Formula	Space group	System	Method	Remark	Result	lab value
beta-Zn2P2O7	-	-	MACE-MPA-0 (machine-learned potential)	-	average volume per atom 11.2 Å³ per atom	Zn2P2O7 (C2/c): volume = 10.96 Å³/atom (diffraction)
Sc2O3	R-3, No. 148	-	PBEsol	-	lowest optical phonon frequency at Γ (imaginary shown as negative) 191.9 cm⁻¹; average ε∞ 4.587; long-wavelength refractive index n∞ averaged over polarisation directions 2.142; birefringence Δn (ne − no) -0.143	Sc2O3 (Ia-3): electronic permittivity = 3.96 (square of refractive index), refractive index = 1.994 (at 589 nm)
PdNi6Ag3Sn2	P-3m1	-	PBEsol	-	E_form -0.01 eV atom⁻¹	-
Al7P2As3Sb2	R3m	-	PBEsol	doubtful: the gap is so narrow that the bands may be inverted	electron band mass 0.33 mₑ	-
Fe2Se3	R-3, No. 148	-	PBEsol+DMFT	-	largest local d moment surviving at long times in the paramagnet 1.023 μB; largest instantaneous d-shell moment m_inst 1.915 μB; m*/m_band 1.970	-
BeCd6S3Te4	R3m, No. 160	under 4 GPa pressure	HSE06	-	cell parameter a 4.220 Å; c lattice constant 73.71 Å; ρ_calc 5.653 g/cm3; mean NN distance 2.532 Å; d_min(Be–first shell) 2.381 Å; maximum distance from Be to its first-shell neighbors 2.523 Å	-
PtCo2Mo	I4/mmm, No. 139	-	r²SCAN	-	total magnetic moment per atom 0.44 μ_B/atom	-
InWBa2O6	Fm-3m, No. 225	-	r²SCAN	-	E_form -2.60 eV atom⁻¹	-
NbSc2KO6	R3, No. 146	-	PBEsol	-	theoretical band gap 3.47 eV	-
CF4 phase II	-	under 2 GPa pressure	CAM-B3LYP	-	theoretical minimum vertical band gap 15.54 eV	-
MgLaGeI	R-3m, No. 166	-	optB88-vdW	-	theoretical band gap 0.86 eV	-
C4H5BrN2O	P-1	-	HSE06+D3(BJ)	-	electron band mass 3.16 mₑ	-